Q: What does DFT (PBEsol) give for TiTaCo6 (space group P4/mmm) (remark: doubtful: it includes the strain energy of another functional's geometry)?
A: The formation energy from the elements is -0.26 eV per atom.

Task: estimate the PET-OMat-S (machine-learned potential) result for trigonal BaEuSi4 (space group P-3m1).
Answer: formation energy from the elements -0.42 eV per atom

Task: estimate the PET-OMAD-S (machine-learned potential) result for rhombohedral ordered Cs0.5Na0.5Cl0.5I0.5 (space group R3m).
Answer: formation energy from the elements -1.67 eV per atom

Task: estimate the r2SCAN meta-GGA result for monoclinic ordered In2S0.5Se0.5Te2 (space group C2/m) (remark: doubtful: it includes the strain energy of another functional's geometry).
Answer: formation energy from the elements -0.40 eV per atom

Task: estimate the SevenNet-l3i5 (machine-learned potential) result for tetragonal lead zirconate (space group I4/m).
Answer: formation energy from the elements -2.40 eV per atom

When HfSiO4 (I41/amd) is measured, the formation enthalpy is -2050 kJ/mol, or -3.542 eV/atom (powder, 298 K, drop solution calorimetry).
Q: What does DFT (PBEsol) give for monoclinic hafnium silicate (space group P2)?
A: The formation energy from the elements is -3.10 eV per atom.

Task: estimate the PET-OMat-S (machine-learned potential) result for rhombohedral TiMoCSi (space group R3m).
Answer: formation energy from the elements -0.44 eV per atom

Q: What does r2SCAN meta-GGA give for orthorhombic Ni6Ag2BiSb (space group Pmm2)?
A: The formation energy from the elements is 0.27 eV per atom.

Q: What does SevenNet-l3i5 (machine-learned potential) give for tetragonal Li2PtZn (space group P4/mmm)?
A: The formation energy from the elements is -0.40 eV per atom.

Task: estimate the DFT (PBEsol) result for monoclinic ordered Sn0.25Ge0.75Se0.5Te0.5 (space group Pm) (remark: doubtful: it includes the strain energy of another functional's geometry).
Answer: formation energy from the elements -0.18 eV per atom

Q: What does rev-vdW-DF2 give for trigonal Ga8N5As3 (space group P3m1)?
A: The formation energy from the elements is 0.00 eV per atom.

Task: estimate the DFT-LDA result for CuZnAlSb2 (space group Pmmm) (remark: doubtful: it includes the strain energy of another functional's geometry).
Answer: formation energy from the elements 0.31 eV per atom

Q: What does MACE-MPA-0 (machine-learned potential) give for rhombohedral ordered Al1.5Ga0.5O3 (space group R32) (ordered R32 structure with 39% unlike-atom pairs)?
A: The formation energy from the elements is -2.86 eV per atom.

Task: estimate the r2SCAN+rVV10 result for tetragonal SrAl2HfO6 (space group P4/mmm).
Answer: formation energy from the elements -3.28 eV per atom

Task: estimate the PBE+D3(BJ) result for trigonal ordered SnS1.6Se0.4 (space group P-3m1).
Answer: formation energy from the elements -0.49 eV per atom

Q: What does PET-OMat-S (machine-learned potential) give for orthorhombic CrMoN2 (space group Pmm2)?
A: The formation energy from the elements is -0.47 eV per atom.